Computed values

r2SCAN+rVV10 gives monoclinic MnRh₂ intermetallic (#12) (remark: not the ground state) a V/N of 13.7 A^3/atom. LAK gives VW2N3 (R32) a V/N of 9.8 A^3/atom. GGA-PBEsol gives monoclinic NaLiH₄O₂BrI (#6) (at 4 GPa) a V/N of 13.3 A^3/atom. PBEsol+D3(BJ) predicts that chalcopyrite MgSiP₂ has a V/N of 20.2 A^3/atom. As measured, it has a volume of 20.65 Å³/atom (diffraction). r²SCAN gives Al5BN6 (P31m) (+2% uniaxial strain along [0001]) a V/N of 9.7 A^3/atom. GGA-PBEsol predicts that orthorhombic potassium tin hydride KSnH (#40) (-1% biaxial strain in the (001) plane) has a V/N of 26.4 A^3/atom. GGA-PBEsol predicts that hexagonal RbBC (#194) has a V/N of 12.5 A^3/atom. PET-MAD-S 1.6 (machine-learned potential) predicts that tetragonal RbHS (#107) has a V/N of 28.6 A^3/atom. r²SCAN gives orthorhombic La₂Ag₂ZnHgGa₄ (#21) a V/N of 21.0 A^3/atom. GGA-PBEsol gives CaAg2Cu4 (I4/mmm) a V/N of 15.7 A^3/atom. AM05 gives CdCo3Al2 (P4/mmm) a V/N of 12.2 A^3/atom. SG4 gives rhombohedral zinc gallium selenide Zn₃Ga₂Se₆ (#146) (-1% uniaxial strain along [0001]) a V/N of 23.2 A^3/atom.